Calculated properties

At the DFT-PBEsol level, SnVGe2 (Pmm2) (on the lattice of SnSiGe2) shows a ⟨d_NN⟩ of 2.469 Å and a mean bond length between the V site and its 4 nearest neighbours of 2.507 Å.
At the MACE-MPA-0 (machine-learned potential) level, NiPt (Pm-3m) shows an average volume per atom of 13.5 Å³/atom.
At the DFT-PBE level, TaNiAl2 (I-4m2) (+1% uniaxial strain along [110]) shows an average volume per atom of 14.9 Å³/atom.
According to DFT (LDA), GeBiSbS4 (R3m) (remark: without LO-TO splitting) has a highest Γ-point phonon frequency of 291 cm-1.
At the GW (G0W0 from PBE) level, tetragonal PbTiO3 shows a calculated E_g^dir of 3.902 eV.
According to r2SCAN+rVV10, PbRu2SnO6 (P4/mmm) (remark: doubtful) has a DOS at E_F of 0.305 states/eV per atom and a largest local spin magnetic moment μ_spin of 1.033 μB.
According to PBE+D3(BJ), 1T-NbSe2 (-1% biaxial strain in the (0001) plane) has a cell parameter a of 3.390 Å, a c-axis lattice parameter of 6.136 Å, a mass per unit volume of 6.822 g/cm^3, a ⟨d_NN⟩ of 2.591 Å, a shortest bond length from Se to its first coordination sphere of 2.591 Å and a maximum first-shell bond length around selenium of 2.591 Å. When unstrained NbSe2 (1T, P-3m1) is measured, a = 3.53, c = 6.29 Å. When unstrained NbSe2 (P63/mmc) is measured, the density is 6.25 g/cm³.
At the DFT-HSE06 level, ZrSi5N8 (Pm) shows a calculated E_g^dir of 3.941 eV.
According to optB86b-vdW, FeCoNi2 (Pmm2) (-0.5% uniaxial strain along [001]) has a DOS within ~0.2 eV of E_F of 1.037 states/eV per atom, a Fermi velocity averaged over the Fermi surface of 2.614 10⁵ m/s, a spin polarisation of the electronic states near the Fermi level of -66.94 %, a largest local spin magnetic moment μ_spin of 2.563 μB, an E_strain of 0.198 meV atom⁻¹ and an applied uniaxial stress (σ > 0 for tension) of -1.231 GPa.
According to PBE0@PBE, Cd3S2Se (Cm) has a calculated E_gap of 2.42 eV.
At the GFN1-xTB (tight binding) level, SiGe (P3m1) shows an average volume per atom of 23.2 Å³/atom.
At the HSE06@PBE level, a freestanding sheet of Ga2SeS shows a calculated E_gap of 3.21 eV.
At the DFT-PBEsol level, NbTiSiGe (Pmmm) (at 2.5 GPa) shows a calculated E_gap of 0.00 eV.
At the PBEsol+D3(BJ) level, SrCaAsCl (Pmmm) shows an average volume per atom of 26.3 Å³/atom.
According to PET-MAD-S 1.6 (machine-learned potential), LaB6 (Pm-3m) (at 7.5 GPa) has an average volume per atom of 9.8 Å³/atom. When LaB6 (Pm-3m) at ambient pressure is measured, the volume is 10.26 Å³/atom (diffraction).
At the MACE-MPA-0 (machine-learned potential) level, Ca8ZnSnO10 (R-3m) (remark: without LO-TO splitting) shows a highest Γ-point phonon frequency of 511 cm-1.
According to DFT-PBEsol, Fe2Mn2Ni (I4mm) (remark: not the ground state) has a heat of formation of 0.10 eV atom⁻¹.
At the DFT-PBEsol level, FeCo9 (P-6m2) (remark: doubtful: it includes the strain energy of another functional's geometry) shows a heat of formation of 0.03 eV atom⁻¹.
According to rev-vdW-DF2, MoVSn2Se8 (P2/m) has a DOS within ~0.4 eV of E_F of 0.583 states/eV per atom.
At the DFT-PBE level, HfMoN2 (Imm2) (-1.5% uniaxial strain along [100]) shows a cell parameter a of 2.952 Å, a cell parameter along the b axis of 11.61 Å, a c-axis lattice parameter of 5.107 Å, a mass per unit volume of 11.48 g/cm^3, a ⟨d_NN⟩ of 2.206 Å and a shortest bond length from N to its first coordination sphere of 2.190 Å.
According to DFT-PBE, HfZr3O8 (P-4m2) (+1.2% uniaxial strain along [001]) (remark: doubtful) has an orientationally averaged effective hole mass (harmonic average) of 1.320 m₀.
At the HSEsol level, YScAl2N4 (P2/m) (-0.5% biaxial strain in the (001) plane) (remark: doubtful: the k-points may have missed a band edge, or a crossing of bands) shows a calculated E_gap of 1.65 eV.
At the DFT-PBE level, CoCuAl2 (P4mm) shows a DOS within ~0.2 eV of E_F of 0.400 states/eV per atom, a Fermi velocity averaged over the Fermi surface of 4.878 10⁵ m/s, a spin polarisation of the electronic states near the Fermi level of 1.02 % and a largest local spin magnetic moment μ_spin of 0.688 μB.
According to DFT (LDA), LaYGa2O6 (R32) (at 10 GPa) has a calculated E_gap of 3.85 eV.